First-principles data

r²SCAN predicts that trigonal BeGaGeNi$_2$ (space group P3m1, No. 156) has a volume per atom of 12.3 Å³ per atom.
r2SCAN+rVV10 predicts that SnP2Se6 (space group C2) has a volume per atom of 26.5 Å³ per atom.
r2SCAN+U predicts that orthorhombic FeHoO$_3$ has a volume per atom of 11.1 Å³ per atom. Experimentally, it has a volume of 11.22 Å³/atom (diffraction).
r²SCAN predicts that triclinic Mg$_2$O$_{12}$Zr$_5$ (space group P1, No. 1) has a volume per atom of 11.6 Å³ per atom.
r2SCAN+U gives orthorhombic AsO$_4$V (space group Cmcm, No. 63) a volume per atom of 11.6 Å³ per atom.
GGA-PBEsol predicts that tetragonal Nb$_3$O$_7$ (space group I-4m2, No. 119) has a volume per atom of 13.5 Å³ per atom.
r2SCANh gives BC2N (space group Pmm2) a volume per atom of 5.8 Å³ per atom.
r2SCAN+U gives orthorhombic CoNiO$_4$Si (space group Imma, No. 74) a volume per atom of 9.5 Å³ per atom.